Task: estimate the r2SCANh result for Ge6H18F2N2Pd (C2/m).
Answer: calculated energy band gap 3.7 eV

Q: What does SOGGA give for Ag7Ge (Fm-3m)?
A: The calculated energy band gap is 0.0 eV.

Q: What does WC give for W3Ru3AgAl (Pmm2)?
A: The calculated energy band gap is 0.0 eV.

Q: What does AK13 give for ZrSn2PtS8 (P3m1)?
A: The calculated energy band gap is 1.2 eV.

Q: What does rev-vdW-DF2 give for 1T-NbS2 (P-3m1) (under 1 GPa)?
A: The calculated energy band gap is 0.0 eV.
Measurements on NbS2 (P63/mmc) at ambient pressure find a band gap of 0 eV (a metal, no gap).

Q: What does WC give for Ba3ZnSe4 (R-3c)?
A: The calculated energy band gap is 1.6 eV.

Q: What does HSE06+D3 give for CHF3 (P63) (at 8 GPa)?
A: The calculated energy band gap is 12.6 eV.

Task: estimate the DFT-LDA result for ZnGa6Al (P4/mmm) (at 10 GPa).
Answer: calculated energy band gap 0.0 eV

Task: estimate the HSE result for SrMg5Te6 (C2/m).
Answer: calculated energy band gap 1.6 eV

Task: estimate the revTPSS result for θ-Ni2Si.
Answer: calculated energy band gap 0.0 eV
Experimentally, Ni2Si (Pnma) has a band gap of 0 eV (metallic, no gap).

Task: estimate the r2SCAN+rVV10 result for C6H2B2Cl2Se4 (P-1).
Answer: calculated energy band gap 3.2 eV

Q: What does r2SCAN+D3(BJ) give for NbPt3S8 (P-3m1) (+1.2% biaxial strain in the (0001) plane)?
A: The calculated energy band gap is 0.0 eV.

Q: What does HSE06+D3 give for SnS2 (P21/c) (-1% isotropic strain within the (100) plane)?
A: The calculated energy band gap is 3.1 eV.
When unstrained SnS2 (P-3m1) is measured, the band gap is 2.28 eV (single crystal, 300 K, indirect, XPS and IPES).

Task: estimate the HSE03 result for C11H7AuIN (P-1).
Answer: calculated energy band gap 3.2 eV

Task: estimate the HSE06+D3 result for C16H4I4N4 (P-1).
Answer: calculated energy band gap 2.0 eV

Q: What does SCAN give for WRu (Pm-3m)?
A: The calculated energy band gap is 0.0 eV.
As measured, WRu (phase not stated) has a band gap of 0 eV (a metal, no gap).